DFT results

AlN (wurtzite), O content 12.5% of anion sites, compensating cation vacancies 4.17% of cation sites, σ = 0, Al$_{46}$N$_{42}$O$_6$ supercell / DFT (PBEsol) (remark: not checked against measurements) / lattice constant a 3.114 Å / lattice constant c 4.963 Å
calcium and titanium co-doped AlN, hexagonal BN-like polymorph with planarity enforced, 4.17% and 4.17% of cation sites respectively, stress-free, Al$_{44}$Ca$_2$Ti$_2$N$_{48}$ SQS supercell, one configuration / DFT (LDA) (remark: not checked against measurements) / lattice constant a 3.312 Å / lattice constant c 4.138 Å
wurtzite AlN alloyed with Ca and Ti at 16.7% and 16.7% of the cation sites, respectively, (0001) film, -3% epitaxial strain, one Al$_{32}$Ca$_8$Ti$_8$N$_{48}$ SQS supercell / DFT (LDA) (remark: not checked against measurements) / lattice constant a 3.132 Å / lattice constant c 5.190 Å
Dy-doped wurtzite GaN with Dy on 8.33% of cation sites, stress-free, Ga$_{44}$Dy$_4$N$_{48}$ SQS supercell, one configuration / DFT (LDA) (remark: not checked against measurements) / lattice constant a 3.205 Å / lattice constant c 5.176 Å
SrAu5 in P6/mmm / DFT (r2SCAN) / lattice constant a 5.6658 Å / lattice constant c 4.6032 Å; vs experimental value: a = 5.627, c = 4.616 Å (diffraction)
wurtzite AlN alloyed with Mg and V at 4.17% and 2.08% of the cation sites, respectively, stress-free, Al$_{45}$Mg$_2$VN$_{48}$ SQS supercell, one configuration / DFT (LDA) (remark: not checked against measurements) / lattice constant a 3.101 Å / lattice constant c 4.949 Å
Sc-doped wurtzite AlN with Sc on 27.1% of cation sites, (0001) film, 0% epitaxial strain, one Al$_{35}$Sc$_{13}$N$_{48}$ SQS supercell / DFT (PBEsol) (remark: not checked against measurements) / lattice constant a 3.235 Å / lattice constant c 4.997 Å
polar o-HfO$_2$ co-doped on the cation sublattice with La (6.25%) and Ta (6.25%), (001) film, -2% epitaxial strain, one Hf$_{28}$La$_2$Ta$_2$O$_{64}$ SQS supercell / DFT (LDA) (remark: not checked against measurements) / lattice constant a 5.099 Å / lattice constant b 4.917 Å / lattice constant c 5.111 Å
polar orthorhombic (Pca21) ZrO2 with Gd on 6.25% of the cation sites and compensating vacancies on 1.56% of the O sites, (001) film at -3% biaxial strain, one quasi-random Zr30Gd2O63 cell / r²SCAN+rVV10 (remark: not checked against measurements) / lattice constant a 5.118 Å / lattice constant b 4.935 Å / lattice constant c 5.233 Å
zinc and molybdenum co-doped zinc blende AlN, 6.25 at.% Zn and 2.08 at.% Mo on the cation sublattice, stress-free, Al$_{44}$Zn$_3$MoN$_{48}$ SQS supercell, one configuration / r²SCAN+rVV10 (remark: not checked against measurements) / lattice constant a 4.387 Å
Zr-doped rutile TiO$_2$ (4 Zr replacing Ti in 8 formula units), one SQS supercell relaxed to zero stress, Cm symmetry, parent rutile axes, a ≤ b / DFT (LDA) (remark: not checked against measurements) / lattice constant a 4.688 Å / lattice constant b 4.688 Å / lattice constant c 3.079 Å / volume per formula unit 33.83 Å³ / largest deviation of a cell angle from 90° 0.5 degrees
wurtzite AlN with Ca on 12.5% of the cation sites and Ti on 12.5% of the cation sites, stress-free, one quasi-random Al36Ca6Ti6N48 cell / DFT (LDA) (remark: not checked against measurements) / lattice constant a 3.201 Å / lattice constant c 4.998 Å
SrHfO$_3$ perovskite (1 Sr_Hf + 1 O vacancy per 8 f.u.), most favorable arrangement found, cell and ions relaxed, space group P1, referred to pseudo-cubic axes a ≤ b ≤ c / r²SCAN+rVV10 (remark: not checked against measurements) / lattice constant a 4.076 Å / lattice constant b 4.113 Å / lattice constant c 4.137 Å / volume per formula unit 69.36 Å³ / mean bond angle at the anions that join octahedra 155.7 degrees / largest deviation of a cell angle from 90° 0.5 degrees
orthorhombic La$_2$Al$_3$Ge$_4$ in #64, setting with a shortest and b longest / DFT (r2SCAN) / lattice constant a 6.166 Å / lattice constant b 15.197 Å / lattice constant c 8.003 Å
Chevrel-phase TlMo$_6$S$_8$ / DFT (r2SCAN) / lattice constant a (hexagonal axes) 9.328 Å / lattice constant c (hexagonal axes) 11.709 Å
polar orthorhombic HfO$_2$ containing Si on 3.12% of cation sites and uncompensated V_O on 1.56% of O sites, stress-free, Hf$_{31}$SiO$_{63}$ SQS supercell, one configuration / DFT (LDA) (remark: not checked against measurements) / lattice constant a 5.181 Å / lattice constant b 4.961 Å / lattice constant c 4.969 Å